SevenNet-l3i5 (machine-learned potential) gives RuCoNi2Si8 in #10 an energy of formation of -0.43 eV/atom. PBE predicts that vacancy-ordered double perovskite Cs2TiCl6 (under 3 GPa pressure) has a volume of 27.5 Å³/atom. When Cs2TiCl6 (Fm-3m) at ambient pressure is measured, the volume is 29.64 Å³/atom (diffraction). r²SCAN predicts that InBi in Pm-3m has a density of states within about 0.2 eV of the Fermi level of 0.567 states/eV per atom, a mean Fermi velocity of 11.80 10⁵ m/s and an energy relative to the F-43m structure of 194.3 meV/atom. PBEsol predicts that VCoSi in #216 has a bulk modulus of 209 GPa. LDA gives Li2Mg in Cmcm a volume of 19.2 Å³/atom. PBE+D3 predicts that 2H-AlP (under 1 GPa pressure) has a static permittivity of 10.3. When AlP (F-43m) at ambient pressure is measured, the static permittivity is 9.8 (compilation). PBEsol predicts that NaInTe2 in #140 has an energy of formation of -0.56 eV/atom. PBEsol gives CrTiCN in Cm (+1.2% biaxial strain in the (001) plane) a volume of 9.1 Å³/atom. PBEsol gives ZrGePbO6 in P2 a volume of 22.2 Å³/atom. PET-MAD-S 1.6 (machine-learned potential) gives ordered Ge0.5Sn0.5TiC in #156 a bulk modulus of 118 GPa. PBE gives ordered Na0.75Li0.25S in #164 (+1.2% biaxial strain parallel to (0001)) a mean electron mass of 0.68 m_e. LDA predicts that MnCoSe in #216 has a lowest optical phonon at the zone centre (negative if imaginary) of 197.7 cm⁻¹. PBEsol predicts that ordered Ti0.5Hf0.5Si0.5Ge0.5 in #25 has an energy of formation of -0.53 eV/atom. PBEsol predicts that YGa3Al4N8 in #8 has an energy of formation of -1.10 eV/atom. PBEsol+U gives fluorite PrO2 (under 4 GPa pressure) (remark: without LO-TO splitting) a top optical phonon of 634 cm-1. PBE predicts that ordered Mg0.2Cd0.4Zn0.4Se in #12 has a mean distance from the Se site to its 6 nearest neighbours of 2.784 Å.